DFT results

- LaGd3O6 (Pm, no. 6): MACE-MPA-0 (machine-learned potential) (remark: without LO-TO splitting) ω_max(Γ) 535 cm-1
- hexagonal close-packed zinc: PET-OMat-S (machine-learned potential) (remark: without LO-TO splitting) ω_max(Γ) 169 cm-1; vs observed: highest zone-centre phonon 4.57 THz (hcp, 80 K, Γ3+ mode)
- TaVN2 (Pmm2, no. 25), -1% uniaxial strain along [100]: PET-OMAD-S (machine-learned potential) (remark: without LO-TO splitting) ω_max(Γ) 640 cm-1
- WSSe, 2D form: Stillinger-Weber (force field) (remark: without LO-TO splitting) ω_max(Γ) 461 cm-1
- anatase titanium dioxide (I41/amd, no. 141), +2% uniaxial strain along [110]: Buckingham (force field) (remark: without LO-TO splitting) ω_max(Γ) 817 cm-1; vs observed: unstrained TiO2 (anatase, I41/amd): highest zone-centre phonon 639 cm⁻¹ (powder, Raman)
- B2 CoGa, +1.6% uniaxial strain along [111], other dimensions held: PET-MAD-S 1.6 (machine-learned potential) (remark: without LO-TO splitting) ω_max(Γ) 243 cm-1
- ordered In0.5Al0.5N (P3m1, no. 156): PBEsol (remark: without LO-TO splitting) ω_max(Γ) 755 cm-1
- Li2PdIn (F-43m, no. 216): PBEsol (remark: without LO-TO splitting) ω_max(Γ) 382 cm-1
- TaWAs2 (Pmm2, no. 25), -3.6% biaxial strain in the (100) plane: optB88-vdW (remark: without LO-TO splitting) ω_max(Γ) 280 cm-1
- NbTaO4 (Cmmm): PET-OMat-S (machine-learned potential) (remark: without LO-TO splitting) ω_max(Γ) 667 cm-1
- Cu3SbS4 (I-43m, no. 217): MACE-MPA-0 (machine-learned potential) (remark: without LO-TO splitting) ω_max(Γ) 373 cm-1; vs observed: Cu3SbS4 (I-42m): highest zone-centre phonon 340 cm⁻¹ (nanostructure, micro-Raman)
- Cs2CuPBr6 (P4/mmm, no. 123): SevenNet-l3i5 (machine-learned potential) (remark: without LO-TO splitting) ω_max(Γ) 228 cm-1
- ZrTaNb2N4 (R-3m, no. 166): MACE-MPA-0 (machine-learned potential) (remark: without LO-TO splitting) ω_max(Γ) 486 cm-1
- rutile tin dioxide, +3% biaxial strain in the (001) plane: LAK (remark: without LO-TO splitting) ω_max(Γ) 706 cm-1; vs observed: unstrained SnO2 (rutile, P42/mnm): highest zone-centre phonon 776 cm⁻¹ (B2g Raman)
- orthorhombic silicon diselenide (Ibam, no. 72), +3% biaxial strain in the (100) plane, other dimensions held: rev-vdW-DF2 (remark: without LO-TO splitting) ω_max(Γ) 472 cm-1; vs observed: unstrained SiSe2 (bulk chain structure of edge-sharing tetrahedra, Ibam): highest zone-centre phonon 515 cm⁻¹ (Raman)
- gallium nitride, 2D form: GFN1-xTB (tight binding) (remark: without LO-TO splitting) ω_max(Γ) 542 cm-1
- HfMoN2 (P-6m2, no. 187): PBE (remark: without LO-TO splitting) ω_max(Γ) 515 cm-1
- indium oxychloride, 2D form: optB88-vdW (remark: without LO-TO splitting) ω_max(Γ) 607 cm-1
- cesium silver indium chloride double perovskite: PBE (remark: without LO-TO splitting) ω_max(Γ) 257 cm-1; vs observed: highest zone-centre phonon 298 cm⁻¹ (powder, Raman spectroscopy)
- VNbC2 (P-6m2), on the lattice of TaNbC2: PBEsol (remark: without LO-TO splitting) ω_max(Γ) 657 cm-1
- monoclinic nickel diphosphide (C2/c, no. 15), +0.8% biaxial strain in the (100) plane: PBEsol (remark: without LO-TO splitting) ω_max(Γ) 447 cm-1
- ordered Ga0.5Al0.5N (P3m1, no. 156), at 0.5 GPa: PBE (remark: without LO-TO splitting) ω_max(Γ) 687 cm-1
- SbInS2 (P-6m2, no. 187): MACE-MPA-0 (machine-learned potential) (remark: without LO-TO splitting) ω_max(Γ) 280 cm-1
- ordered Hg0.5Zn0.5Te (P3m1, no. 156), +1.5% uniaxial strain along [0001], other dimensions held: PBE (remark: without LO-TO splitting) ω_max(Γ) 168 cm-1
- HfZrN (Cmmm): PET-OMat-S (machine-learned potential) (remark: without LO-TO splitting) ω_max(Γ) 502 cm-1
- CsO (Immm), +2% uniaxial strain along [001]: PBEsol (remark: without LO-TO splitting) ω_max(Γ) 834 cm-1; vs observed: unstrained CsO (Immm): highest zone-centre phonon 742.5 cm⁻¹ (powder, Raman)
- Al3PAs2 (P3m1, no. 156): LDA (remark: without LO-TO splitting) ω_max(Γ) 451 cm-1
- ThNi2Ge2 (I4/mmm, no. 139): AM05 (remark: without LO-TO splitting) ω_max(Γ) 261 cm-1
- LaGdB8C4 (I4/mmm, no. 139): PET-OMat-S (machine-learned potential) (remark: without LO-TO splitting) ω_max(Γ) 1346 cm-1
- CsCl-type YCu: r²SCAN (remark: without LO-TO splitting) ω_max(Γ) 147 cm-1
- W2NiPt (Pmm2, no. 25): EAM (force field) (remark: without LO-TO splitting) ω_max(Γ) 185 cm-1
- AuInSn (P3m1, no. 156): PET-OMat-S (machine-learned potential) (remark: doubtful: it relaxed to a cell whose proportions differ from the given one's by over 8%; without LO-TO splitting) ω_max(Γ) 126 cm-1